Calculated properties

PBE+D3 run on AlB2-type YB₂ (space group P6/mmm, #191) finished: lattice parameter a = 3.265 Å, lattice parameter c = 3.832 Å [expt.: a = 3.3 Å (AlB2 type)]
HSE06+D3 run on Ni₂NbSn (space group Fm3̄m, #225) finished: lattice parameter a = 6.043 Å [expt.: a = 6.162 Å (AlCu2Mn type, powder)]
r²SCAN0 run on NiNb₂O₆ (space group Pbcn, #60) finished: lattice parameter a = 14.019 Å, b = 5.660 Å, lattice parameter c = 4.992 Å [expt.: a = 14.023, b = 5.677, c = 5.018 Å (columbite, orthorhombic, 300 K, Pbcn setting, powder XRD, on the paper's own axes)]
SCAN run on orthorhombic Ru₂Si₃ finished: lattice parameter a = 11.026 Å, b = 8.905 Å, lattice parameter c = 5.517 Å [expt.: a = 10.991, b = 8.905, c = 5.495 Å (diffraction, on the paper's own axes)]